At the SOGGA11-X level, tetragonal B$_{5}$N$_{4}$P in I$\bar{4}$ (+2.4% [001] uniaxial strain) shows a theoretical electronic band gap of 6.03 eV. According to DFT-PBEsol, orthorhombic Sn$_{2}$Ge$_{4}$SiC in Fmm2 has a D(E) averaged from about 0.4 eV below to about 0.4 eV above E$_{F}$ of 0.095 states/eV per atom, a Hill shear modulus of 46.45 GPa, a VRH Young's modulus of 115.7 GPa, a maximum zone-centre vibrational frequency of the computational cell of 548.3 cm^-1, a ν (Hill average) of 0.246 and an empirical-model Hv of 7.014 GPa. According to HSEsol+SOC, cubic LiCu$_{3}$TiTe$_{4}$ in P$\bar{4}$3m (+4.5% biaxial strain parallel to (111), zero out-of-plane strain) has a theoretical electronic band gap of 1.70 eV. Experiment gives unstrained LiCu3TiTe4 (P-43m) a band gap of 1.34 eV (powder, diffuse reflectance). According to hybrid DFT (HSE06), orthorhombic ordered In$_{0.75}$Al$_{0.25}$As$_{0.25}$P$_{0.75}$ in Pmm2 has a maximum zone-centre vibrational frequency of the computational cell of 406.4 cm^-1 and an excess enthalpy over a mechanical mixture of Pmm2 In$_{3}$AlP$_{4}$ and Pmm2 In$_{3}$AlAs$_{4}$ of 4.047 meV atom⁻¹. At the SevenNet-l3i5 (machine-learned potential) level, rhombohedral ordered HfTa$_{0.5}$Nb$_{1.5}$N$_{3}$ in R32 shows a Hill shear modulus of 129.2 GPa, a VRH Young's modulus of 334.4 GPa, an elastic constant C$_{11}$ of 457.8 GPa, an elastic constant C$_{12}$ of 185.3 GPa, an elastic constant C$_{13}$ of 178.9 GPa and an elastic constant C$_{33}$ of 441.0 GPa. According to DFT-PBEsol, LaNi in Cmcm has a D(E) averaged from about 0.2 eV below to about 0.2 eV above E$_{F}$ of 0.828 states/eV per atom and an average electron speed at the Fermi level of 3.965 10⁵ m/s. According to DFT (r2SCAN), trigonal NaLi$_{2}$AcP$_{2}$ in P$\bar{3}$m1 has a lattice constant a of 4.407 Å, a lattice constant c of 7.252 Å, a density of 4.437 g/cm^3, an average nearest-neighbor distance ⟨d$_{NN}$⟩ of 2.745 Å, a shortest P nearest-neighbour distance of 2.637 Å and a distance from P to its farthest first-shell neighbor of 3.169 Å. According to hybrid DFT (HSE06), CdSb2 in Pna21 has a density of 5.472 g/cm^3, an average nearest-neighbor distance ⟨d$_{NN}$⟩ of 2.803 Å, a lattice constant a of 11.22 Å, a lattice parameter b of 6.221 Å, a lattice constant c of 6.189 Å and an average distance from Cd to its 4 nearest neighbors of 2.850 Å. According to hybrid DFT (HSE06), Ti4PdInC2 in P-6m2 has a theoretical electronic band gap of 0.00 eV. According to hybrid DFT (HSE06), RhCuAs in F-43m (remark: doubtful: it includes the strain energy of another functional's geometry) has a formation enthalpy of -0.22 eV atom⁻¹. At the DFT-PBEsol level, VRuAs in F-43m (remark: without LO-TO splitting) shows a highest-frequency Γ mode without LO–TO splitting of 263 cm^-1. According to DFT (r2SCAN), cubic NaAg$_{3}$HfS$_{4}$ in P$\bar{4}$3m has a formation enthalpy of -0.90 eV atom⁻¹. According to hybrid DFT (HSE06), orthorhombic Y$_{2}$Pd$_{2}$Ge in Immm (keeping the La$_{2}$Pd$_{2}$Ge lattice) has a theoretical electronic band gap of 0.00 eV. At the PET-OMat-S (machine-learned potential) level, orthorhombic HfPdNiCu in Pmmm (remark: without LO-TO splitting) shows a highest-frequency Γ mode without LO–TO splitting of 218 cm^-1. At the DFT-PBEsol level, tetragonal ordered ScNbSn$_{0.75}$Ge$_{0.25}$ in I4mm (remark: doubtful: the cell and its end members may not have kept one structure) shows an excess enthalpy over a mechanical mixture of P4/nmm ScNbGe and P4/nmm ScNbSn of 13.89 meV atom⁻¹. According to rVV10, rhombohedral CrSiTe$_{3}$ in R$\bar{3}$ (+0.8% [1$\bar{1}$00] uniaxial strain) has a frequency of the lowest Γ-point optical mode (negative values denote imaginary frequencies) of 76.02 cm^-1.